Task: estimate the PBE result for ordered Ta<sub>0.4</sub>Nb<sub>0.6</sub>C (Immm) (uniaxial strain ε = -0.75% along [100]).
Answer: density of states within about 0.2 eV of the Fermi energy 0.339 states/eV per atom

Task: estimate the MACE-MPA-0 (machine-learned potential) result for YLuO3 (P3m1) (remark: without LO-TO splitting).
Answer: top zone-centre optical mode 493 cm⁻¹

Task: estimate the r2SCAN result for Ti3Mo3Al2C4 (P3m1) (at 2.5 GPa).
Answer: lattice parameter along the a axis 3.019 Å, c-axis length 18.59 Å, mass density 6.038 g/cm^3, mean nearest-neighbor separation 2.213 Å, shortest center-to-vertex distance in the C coordination polyhedron 2.067 Å and maximum distance from C to its first-shell neighbors 2.212 Å

Task: estimate the PBEsol result for rutile germanium(IV) oxide (P4<sub>2</sub>/mnm).
Answer: volume per atom 9.4 Å^3/atom
Experiment gives GeO2 (P42/mnm) a volume of 9.26 Å³/atom (diffraction).